| crystal | space group | case | method | remark | result | lab value |
|---|---|---|---|---|---|---|
| trigonal Ge₃WN₄ | P3m1 | - | DFT (r2SCAN) | - | mass density 7.18 g/cc; E_hull (compound itself excluded from the hull) 254 meV per atom; E_coh per atom 4.86 eV per atom; total density of states (TDOS) at E_F 0.31 per eV per atom | - |
| rhombohedral B | R32 | no spin | DFT (r2SCAN) | - | mean atomic volume 7.5 Å³ per atom | B (R-3m): volume 7.87 Å³/atom (diffraction) |
| tetragonal NaNbO₃ | I4/m | - | DFT (r2SCAN) | - | ΔE_f -2.60 eV per atom | NaNbO3 (Pbcm): formation enthalpy -1315.9 kJ/mol (298 K) |
| ReMn22B6 | Cm | - | DFT (r2SCAN) | - | ΔE_f -0.14 eV per atom | - |
| Tl4SnS4 | P2/m | - | r²SCAN+rVV10 | - | ΔE_f -0.43 eV per atom | - |
| CrGe2 | Pnma | double counting: fixed, bands: pbesol, kelvin: 600 | PBEsol+DMFT at 600 K with a fixed double counting, paramagnetic | - | PM-state E_gap (DMFT) 0.0 eV; m*/m_band (DMFT) 1.60; DMFT electronic specific heat coefficient per formula unit 3.1 mJ/(mol K²); maximum single-axis long-lived local moment of the paramagnetic phase from DMFT 0.50 μB; max. local √⟨m_z²⟩ (DMFT) 2.14 μB | - |
| monoclinic BaWC₂ | Cm | - | r²SCAN+rVV10 | - | mass density 7.48 g/cc; E_hull (compound itself excluded from the hull) 119 meV per atom; E_coh per atom 6.55 eV per atom; total density of states (TDOS) at E_F 0.15 per eV per atom | - |
| monoclinic ordered Cd₀.₅Zn₀.₅Sb(1 0 1̄) surface | P2₁/m | - | DFT (r2SCAN) | - | surface energy per unit area 0.32 J/m2 | - |
| La11CoNiSb10Te | P1 | (-111) surface | DFT (r2SCAN) | - | surface energy per unit area 0.84 J/m2 | - |
| monoclinic Zr₂N | C2/c | no spin | DFT (r2SCAN) | - | ΔE_f -1.34 eV per atom | - |
| cubic CdMn₃O₄ | P4̄3m | - | r²SCAN+U | - | ΔE_f -1.77 eV per atom | - |
| cubic Ti₆IrCu | Pm3̄ | - | DFT (r2SCAN) | - | mean atomic volume 15.6 Å³ per atom | - |
| monoclinic NiTeO₄ | P2₁/c | - | PBE0 | - | calculated E_g 3.56 eV | - |
| K2Na3B3 | I4/mmm | - | DFT (r2SCAN) | - | ΔE_f 0.03 eV per atom | - |
| rhombohedral Mg₅SiP₂ | R3̄m | - | r²SCAN+rVV10 | - | net magnetic moment μ 0.00 μ_B/atom | - |
| trigonal CrSBr | P3̄m1 | - | hybrid DFT (HSE06) | - | calculated E_g 1.80 eV | CrSBr (Pmmn): band gap 1.5 eV (approximate) |
| monoclinic ordered CuI₀.₅Br₀.₅ | C2/m | - | derived from VASP (r²SCAN) and from the RPA on formation and cohesion (on r²SCAN's orbitals) | - | RPA formation energy minus that of the density functional -0.04 eV per atom | - |
| monoclinic Ba₂MoSnAs₄ | P2₁ | - | DFT (r2SCAN) | - | mass density 5.66 g/cc; E_coh per atom 3.70 eV per atom; total density of states (TDOS) at E_F 0.404 per eV per atom | - |
| rhombohedral Ti₃RuS₆ | R3̄ | - | r²SCAN+rVV10 | - | mass density 4.31 g/cc; E_coh per atom 5.41 eV per atom; total density of states (TDOS) at E_F 0.508 per eV per atom | - |
| triclinic Mg₆CoFe₁₇O₃₁N | P1 | - | DFT (r2SCAN) | - | net magnetic moment μ 1.04 μ_B/atom | - |
| CuTcN2 | P-6m2 | - | DFT (r2SCAN) | - | compression modulus 256 GPa | - |
| trigonal HgTe | P3̄m1 | - | r²SCAN+rVV10 | - | net magnetic moment μ 0.00 μ_B/atom | - |
| triclinic SnF₃ | P1̄ | - | r²SCAN+rVV10 | - | mean atomic volume 14.3 Å³ per atom | - |
| tetragonal HfCrSn₂ | I4/mmm | - | DFT (r2SCAN) | - | mean atomic volume 20.9 Å³ per atom | - |
| monoclinic BaTa₅Ni₃ | C2/m | - | DFT (r2SCAN) | the magnetic order is undecided | maximum local moment m_max 0.14 μB; magnetisation μ_0M 0.00 T; magnitude of the spin polarisation of the Fermi-level density of states 2 % | - |
| BaCuFeF6 | P21/c | - | r²SCAN+U | - | maximum local moment m_max 3.47 μB; magnetisation μ_0M 0.00 T; E(lowest non-FM order) − E(FM) -6 meV per magnetic atom | - |
| orthorhombic CoGe | Pnma | no spin | DFT (r2SCAN) | - | mean atomic volume 12.8 Å³ per atom | - |
| monoclinic NiTi₂NbN₄ | Cm | - | DFT (r2SCAN) | - | calculated E_g 0.00 eV | - |
| orthorhombic FeScSe₃ | Fmm2 | - | r²SCAN+rVV10 | - | mass density 4.68 g/cc; E_hull (compound itself excluded from the hull) 52 meV per atom; E_coh per atom 4.57 eV per atom | - |
| rhombohedral AgRuO₃ | R3̄ | - | DFT (r2SCAN) | - | mass density 6.72 g/cc; E_coh per atom 4.34 eV per atom | - |
| M-type hexaferrite CaFe₁₂O₁₉ | - | - | r²SCAN+U | - | mean atomic volume 10.8 Å³ per atom | - |
| Mg3SbP | Pnma | - | r²SCAN+rVV10 | - | mean atomic volume 23.1 Å³ per atom | - |